Pb₂Zn₂S₃Te [Pm] was studied in HSE06 (remark: without LO-TO splitting), where its highest optical phonon frequency at Γ equals 330 cm⁻¹.
Pb4SnSe2Te3 [R3m] was studied in MACE-MPA-0 (machine-learned potential) (remark: without LO-TO splitting), where its highest optical phonon frequency at Γ equals 151 cm⁻¹.
Ba₃BeN₂O [P4/mmm] was studied in PBEsol (remark: without LO-TO splitting), where its highest optical phonon frequency at Γ equals 1180 cm⁻¹.
Within r2SCAN+D3(BJ), the hafnium zirconium titanium sulfide HfZrTiS₆ [P3m1] (+0.75% strain applied along the [11-20] axis) (remark: doubtful; without LO-TO splitting) is found to have a highest optical phonon frequency at Γ of 367 cm⁻¹.
the tantalum niobium tungsten carbide TaNb₃W₂C₃ [P3m1] was studied in PET-MAD-S 1.6 (machine-learned potential) (remark: without LO-TO splitting), where its highest optical phonon frequency at Γ equals 620 cm⁻¹.
Within MACE-MPA-0 (machine-learned potential), MgTaCu₂ intermetallic [P4/mmm] (remark: without LO-TO splitting) is found to have a highest optical phonon frequency at Γ of 232 cm⁻¹.
MgGaTlSe2Te2 [C2] (+3% shear strain between [001] and [010]) was studied in r2SCAN (remark: without LO-TO splitting), where its highest optical phonon frequency at Γ equals 259 cm⁻¹.
Within HSE06, CoCu₂Sn₂ intermetallic [P-6m2] (remark: without LO-TO splitting) is found to have a highest optical phonon frequency at Γ of 254 cm⁻¹.
Cs₄H₄TeS₃ [Cm] was studied in HSE06 (remark: without LO-TO splitting), where its highest optical phonon frequency at Γ equals 4271 cm⁻¹.
rock-salt SnAs [Fm-3m] (at 3 GPa) was studied in PET-OMAD-S (machine-learned potential) (remark: without LO-TO splitting), where its highest optical phonon frequency at Γ equals 113 cm⁻¹.
HfMo₂C₂N [P3m1] was studied in PET-OMat-S (machine-learned potential) (remark: without LO-TO splitting), where its highest optical phonon frequency at Γ equals 622 cm⁻¹.
the tin tantalum germanide SnTaGe₂ [Pmc2₁] was studied in r2SCAN (remark: without LO-TO splitting), where its highest optical phonon frequency at Γ equals 237 cm⁻¹.
Within PBEsol, cubic Rb2GeF6 [Fm-3m] (remark: without LO-TO splitting) is found to have a highest optical phonon frequency at Γ of 599 cm⁻¹.
rock-salt zinc sulfide was studied in LDA (remark: without LO-TO splitting), where its highest optical phonon frequency at Γ equals 118 cm⁻¹. Experimentally, ZnS (F-43m) has a highest zone-centre phonon of 277.5 cm⁻¹ (16 K, Raman scattering).
Within HSE06, the strontium lanthanum iron oxide Sr₂LaFeO₆ [Fm-3m] (with the lattice vectors of Ba₂LaFeO₆) (remark: without LO-TO splitting) is found to have a highest optical phonon frequency at Γ of 701 cm⁻¹.
BaAg4La [F-43m] was studied in PBEsol (remark: without LO-TO splitting), where its highest optical phonon frequency at Γ equals 156 cm⁻¹.
Within r2SCAN, Ga₂SSe₂ [Cc] (remark: without LO-TO splitting) is found to have a highest optical phonon frequency at Γ of 391 cm⁻¹.
TaNbSiC₃ [P3m1] was studied in HISS (remark: without LO-TO splitting), where its highest optical phonon frequency at Γ equals 777 cm⁻¹.
Within PBEsol, HfAg intermetallic [Pmma] (remark: without LO-TO splitting) is found to have a highest optical phonon frequency at Γ of 161 cm⁻¹.
ZnSbAs2 [Cm] was studied in r2SCAN (remark: without LO-TO splitting), where its highest optical phonon frequency at Γ equals 210 cm⁻¹.
the cadmium tin zinc telluride CdSnZn₂Te₄ [C2/m] was studied in r2SCAN (remark: without LO-TO splitting), where its highest optical phonon frequency at Γ equals 144 cm⁻¹.
GaBAs₂ [R3m] was studied in MACE-MPA-0 (machine-learned potential) (remark: without LO-TO splitting), where its highest optical phonon frequency at Γ equals 383 cm⁻¹.
Within HSE06, LaRh₂Si₂C [I4/mmm] (remark: without LO-TO splitting) is found to have a highest optical phonon frequency at Γ of 1050 cm⁻¹.
Within PET-OMat-S (machine-learned potential), MoPt₅ intermetallic [Cmmm] (with the lattice vectors of FePt₅) (remark: without LO-TO splitting) is found to have a highest optical phonon frequency at Γ of 197 cm⁻¹.